At the HSE06 level, a neutral O vacancy in Sr7Bi3O2 (I4/mmm) (24-atom cell) shows a DOS within ~0.4 eV of E_F of 0.449 states/eV per atom.

According to r²SCAN, a substitutional lead impurity at the aluminum site (Pb_Al) in Ti₂AlC MAX phase (No. 194) (Pb doping level: 12.5%) has a DOS within ~0.4 eV of E_F of 0.344 states/eV per atom.

At the v2-sregTM level, ZrPdAg (P4/nmm) shows a DOS within ~0.4 eV of E_F of 0.633 states/eV per atom.

At the r2SCAN+rVV10 level, Sn substituting for In (9-fold site) in La5In3O (Fmmm) (1 in 12) shows a DOS within ~0.4 eV of E_F of 0.837 states/eV per atom.

According to HSE06, Al substituting for Nb in NbIr (P4/mmm) (25% Al) has a DOS within ~0.4 eV of E_F of 0.481 states/eV per atom.

According to r²SCAN, monoclinic Mn₆Fe₆Co₂Ni (No. 8) has a DOS within ~0.4 eV of E_F of 1.431 states/eV per atom and a formation energy referenced to the R3m phases of Mn₂Fe₂Ni and Mn₂Fe₂Co of 3.413 meV per atom.

At the r2SCAN+D3(BJ) level, a neutral Sn vacancy in Sn2Se3 (R-3m) (35-atom cell) shows a DOS within ~0.4 eV of E_F of 0.288 states/eV per atom.

At the LDA level, triclinic Sn₄Ge₃ (No. 1) shows a DOS within ~0.4 eV of E_F of 0.123 states/eV per atom.

According to HSE06, a substitutional selenium impurity at the antimony site (Se_Sb) in monoclinic Al₂AsSb (No. 12) (1 out of 18) has a DOS within ~0.4 eV of E_F of 0.289 states/eV per atom.

According to r²SCAN, cubic Mo (No. 229) has a DOS within ~0.4 eV of E_F of 0.582 states/eV per atom.

According to HSE03+SOC, a substitutional platinum impurity at the silicon site (Pt_Si) in B27 TiSi (1 out of 16) has a DOS within ~0.4 eV of E_F of 0.402 states/eV per atom.

At the OFR2 level, Ni2Mo3O8 (P63mc) (remark: doubtful: a label or description may not fit the structure that was computed) shows a DOS within ~0.4 eV of E_F of 0.315 states/eV per atom, a spin polarisation in the vicinity of the Fermi level of -45.66 % and a maximum atom-resolved spin moment of 1.547 μB. Measurements on it find an ordered moment of 1.47 μB (hexagonal, polar honeycomb M2Mo3O8 type, single crystal, for Ni, 2 K, single-crystal neutron diffraction).

At the r2SCAN+SOC level, a substitutional indium impurity at the silicon site (In_Si) (site 1 of 2) in trigonal HfWSi₂C₄ (No. 156) (1 out of 8) shows a DOS within ~0.4 eV of E_F of 0.322 states/eV per atom.

According to r²SCAN, NbRuCu4 (F-43m) has a DOS within ~0.4 eV of E_F of 0.573 states/eV per atom.

At the r2SCAN+D3(BJ) level, V3Se2 (I4/mmm) shows a DOS within ~0.4 eV of E_F of 0.720 states/eV per atom.

According to HSE12s, monoclinic Ag₃Zn₂F₈ (No. 12) has a DOS within ~0.4 eV of E_F of 0.303 states/eV per atom.

At the r²SCAN level, a substitutional zinc impurity at the aluminum site (Zn_Al) (next to 6 Al, 5 Pt and 2 Rh) in rhombohedral RhPt₃Al₄ (No. 146) (1 out of 16) shows a DOS within ~0.4 eV of E_F of 0.407 states/eV per atom.

At the PBEsol level, a neutral S interstitial in Zr2S3 (P-31c) (40-atom cell) shows a DOS within ~0.4 eV of E_F of 0.410 states/eV per atom.

According to LDA, rhombohedral Pd₃Cu₄ (No. 148) (remark: doubtful) has a DOS within ~0.4 eV of E_F of 0.600 states/eV per atom.

At the OFR2 level, a neutral gold vacancy defect (Vac_Au) (site 2 of 5) in tetragonal Au₁₂AgZn₃ (No. 123) (periodic cell with 32 atoms) shows a DOS within ~0.4 eV of E_F of 0.289 states/eV per atom.

According to HSEsol, a substitutional mercury impurity at the gold site (Hg_Au) (site 1 of 2) in tetragonal Au₃Ag₁₂Cu (No. 123) (1 out of 6) has a DOS within ~0.4 eV of E_F of 0.242 states/eV per atom.

According to r2SCAN+rVV10, a substitutional antimony impurity at the tin site (Sb_Sn) (site 1 of 2) in tetragonal MoPd₁₂Sn₃ (No. 123) (1 out of 6) has a DOS within ~0.4 eV of E_F of 0.458 states/eV per atom, a spin polarisation in the vicinity of the Fermi level of 26.87 %, a total magnetization of the cell of 2.849 μB and a maximum atom-resolved spin moment of 1.213 μB.

At the HISS level, HfTiN (P3m1) shows a DOS within ~0.4 eV of E_F of 0.507 states/eV per atom.

At the optB88-vdW level, a neutral indium vacancy defect (Vac_In) (next to 1 Ge and 2 In) in monoclinic Ba₃In₄Ge₂ (No. 12) (periodic cell with 27 atoms) shows a DOS within ~0.4 eV of E_F of 0.388 states/eV per atom.